{"formula": "rhombohedral SnCdF4 (tin cadmium fluoride)", "sg": "R-3m", "xc": "DFT-PBE", "density [g/cm³]": 5.543, "mean distance to the nearest neighbour [Å]": 2.399, "lattice constant a [Å]": 4.047, "lattice constant c [Å]": 19.46, "mean distance from the Sn site to its 8 nearest neighbours [Å]": 2.508}
{"formula": "orthorhombic TiBaO3", "xc": "DFT-PBEsol", "density [g/cm³]": 6.028, "mean distance to the nearest neighbour [Å]": 2.070, "lattice constant a [Å]": 3.961, "lattice constant b [Å]": 5.684, "lattice constant c [Å]": 5.706, "shortest distance from Ti to another atom [Å]": 1.866, "experimental value": "a = 3.99, b = 5.669, c = 5.682 Å (diffraction, on the paper's own axes); TiBaO3 (tetragonal, P4mm): density 6000 kg/m³"}
{"formula": "orthorhombic NbSi3C2Ge2", "sg": "Cmm2", "xc": "DFT-r2SCAN", "density [g/cm³]": 4.618, "mean distance to the nearest neighbour [Å]": 2.044, "lattice constant a [Å]": 6.217, "lattice constant b [Å]": 7.383, "lattice constant c [Å]": 5.428, "mean distance from the Nb site to its 4 nearest neighbours [Å]": 2.356}
{"formula": "CoPt2Si6", "sg": "Immm", "xc": "DFT-PBEsol", "density [g/cm³]": 7.770, "mean distance to the nearest neighbour [Å]": 2.346, "lattice constant a [Å]": 3.919, "lattice constant b [Å]": 5.694, "lattice constant c [Å]": 11.83, "mean distance from the Pt site to its 8 nearest neighbours [Å]": 2.484}
{"formula": "orthorhombic AuCuClI", "sg": "Pmm2", "xc": "PBE+D3(BJ)", "density [g/cm³]": 6.758, "mean distance to the nearest neighbour [Å]": 2.488, "lattice constant a [Å]": 4.179, "lattice constant b [Å]": 4.222, "lattice constant c [Å]": 5.889, "mean distance from the Cu site to its 2 nearest neighbours [Å]": 2.360}
{"formula": "rock-salt ScAs", "case": "+2% biaxial strain in the (001) plane", "xc": "DFT-PBE", "density [g/cm³]": 4.661, "mean distance to the nearest neighbour [Å]": 2.726, "shortest distance from As to its first shell of neighbours [Å]": 2.726, "longest distance from As to its first shell of neighbours [Å]": 2.799, "strain normal to the (001) plane [%]": -0.659}
{"formula": "orthorhombic PbMgF4 (lead magnesium fluoride)", "sg": "Pmn21", "xc": "DFT-PBE", "density [g/cm³]": 6.204, "mean distance to the nearest neighbour [Å]": 2.116, "lattice constant a [Å]": 3.876, "lattice constant b [Å]": 6.016, "lattice constant c [Å]": 7.059, "mean distance from the Pb site to its 9 nearest neighbours [Å]": 2.621}
{"formula": "trigonal GeSnC", "sg": "P3m1", "xc": "DFT-PBEsol", "density [g/cm³]": 6.264, "mean distance to the nearest neighbour [Å]": 2.144, "lattice constant a [Å]": 3.336, "lattice constant c [Å]": 11.19, "mean distance from the Sn site to its 4 nearest neighbours [Å]": 2.660}
{"formula": "orthorhombic NbCl5 (niobium chloride)", "sg": "Immm", "xc": "PBE+D3(BJ)", "density [g/cm³]": 2.962, "mean distance to the nearest neighbour [Å]": 2.467, "lattice constant a [Å]": 4.190, "lattice constant b [Å]": 6.804, "lattice constant c [Å]": 10.62, "shortest distance from Nb to another atom [Å]": 2.284, "experimental value": "NbCl5 (C2/m): density 2.75 g/cm³ (298 K)"}
{"formula": "orthorhombic TaSbSe5", "sg": "Cmcm", "xc": "DFT-PBEsol", "density [g/cm³]": 3.681, "mean distance to the nearest neighbour [Å]": 2.526, "lattice constant a [Å]": 8.351, "lattice constant b [Å]": 15.88, "lattice constant c [Å]": 9.492, "mean distance from the Se site to its 2 nearest neighbours [Å]": 2.671}
{"formula": "Ti3ZrSi8", "sg": "Cm", "xc": "DFT-PBEsol", "density [g/cm³]": 4.352, "mean distance to the nearest neighbour [Å]": 2.500, "lattice constant a [Å]": 7.129, "lattice constant b [Å]": 7.172, "lattice constant c [Å]": 7.087, "β of the conventional cell [°]": 104.6}
{"formula": "tetragonal Al4PAs3", "sg": "I-42m", "xc": "DFT-r2SCAN", "density [g/cm³]": 3.395, "mean distance to the nearest neighbour [Å]": 2.410, "lattice constant a [Å]": 5.625, "lattice constant c [Å]": 11.25, "mean distance from the Al site to its 4 nearest neighbours [Å]": 2.436}
{"formula": "rhombohedral intermetallic Ag3Au3Sn2", "sg": "R-3m", "xc": "DFT-PBE", "density [g/cm³]": 12.05, "mean distance to the nearest neighbour [Å]": 2.886, "lattice constant a [Å]": 4.833, "lattice constant c [Å]": 23.54, "mean distance from the Au site to its 8 nearest neighbours [Å]": 2.916}
{"formula": "cubic Cd3WS6 (cadmium tungsten sulfide)", "sg": "Fm-3m", "xc": "DFT-PBE", "density [g/cm³]": 4.943, "mean distance to the nearest neighbour [Å]": 2.599, "lattice constant a [Å]": 9.860, "mean distance from the Cd site to its first shell of neighbours [Å]": 3.307}
{"formula": "TmAg2In", "sg": "Fm-3m", "xc": "DFT-PBEsol", "density [g/cm³]": 10.14, "mean distance to the nearest neighbour [Å]": 2.983, "lattice constant a [Å]": 6.890, "mean distance from the Ag site to its 8 nearest neighbours [Å]": 2.983, "experimental value": "a = 6.867 Å (powder)"}
{"formula": "WReS3Te", "sg": "P3m1", "xc": "PBE+D3(BJ)", "density [g/cm³]": 8.585, "mean distance to the nearest neighbour [Å]": 2.455, "lattice constant a [Å]": 3.293, "lattice constant c [Å]": 12.23, "mean distance from the W site to its 6 nearest neighbours [Å]": 2.567}
{"formula": "rhombohedral ScAlO3 (scandium aluminum oxide)", "sg": "R3m", "xc": "PBE+D3(BJ)", "density [g/cm³]": 3.569, "mean distance to the nearest neighbour [Å]": 1.977, "lattice constant a [Å]": 3.243, "lattice constant c [Å]": 18.38, "mean distance from the Sc site to its 4 nearest neighbours [Å]": 1.934, "experimental value": "ScAlO3 (perovskite, Pnma): density 4.28 g/cm³"}
{"formula": "rhombohedral NbSi7C8", "sg": "R3m", "xc": "DFT-PBE", "density [g/cm³]": 3.648, "mean distance to the nearest neighbour [Å]": 1.911, "lattice constant a [Å]": 3.122, "lattice constant c [Å]": 62.38, "mean distance from the Nb site to its 4 nearest neighbours [Å]": 2.076}
{"formula": "monoclinic GePb5C5Sn", "sg": "Cm", "xc": "DFT-PBEsol", "density [g/cm³]": 9.004, "mean distance to the nearest neighbour [Å]": 2.280, "lattice constant a [Å]": 6.639, "lattice constant b [Å]": 11.48, "lattice constant c [Å]": 6.596, "β of the conventional cell [°]": 109.2}
{"formula": "tetragonal intermetallic Zr2AgNi", "sg": "P4/mmm", "xc": "DFT-PBEsol", "density [g/cm³]": 8.339, "mean distance to the nearest neighbour [Å]": 2.787, "lattice constant a [Å]": 2.965, "lattice constant c [Å]": 7.905, "mean distance from the Ag site to its 14 nearest neighbours [Å]": 3.151}
{"formula": "orthorhombic TaNb4C5 (tantalum niobium carbide)", "sg": "Amm2", "xc": "DFT-r2SCAN", "density [g/cm³]": 8.781, "mean distance to the nearest neighbour [Å]": 2.269, "lattice constant a [Å]": 2.865, "lattice constant b [Å]": 3.056, "lattice constant c [Å]": 26.46, "mean distance from the C site to its 6 nearest neighbours [Å]": 2.273}
{"formula": "monoclinic In2Ag2SeS3", "sg": "C2", "xc": "DFT-r2SCAN", "density [g/cm³]": 5.069, "mean distance to the nearest neighbour [Å]": 2.513, "lattice constant a [Å]": 12.90, "lattice constant b [Å]": 5.916, "lattice constant c [Å]": 5.997, "β of the conventional cell [°]": 117.3}
{"formula": "fcc Ti", "case": "-3% biaxial strain in the (110) plane", "xc": "DFT-PBE", "density [g/cm³]": 4.729, "mean distance to the nearest neighbour [Å]": 2.818, "shortest distance from Ti to its first shell of neighbours [Å]": 2.818, "longest distance from Ti to its first shell of neighbours [Å]": 2.993, "strain normal to the (110) plane [%]": 3.019, "experimental value": "unstrained Ti (α, hcp, P63/mmc): density 4.507 g/cm³"}
{"formula": "Cd2SSe", "sg": "R-3m", "xc": "DFT-PBE", "density [g/cm³]": 6.293, "mean distance to the nearest neighbour [Å]": 2.791, "lattice constant a [Å]": 3.969, "lattice constant c [Å]": 19.48, "mean distance from the Cd site to its 6 nearest neighbours [Å]": 2.809}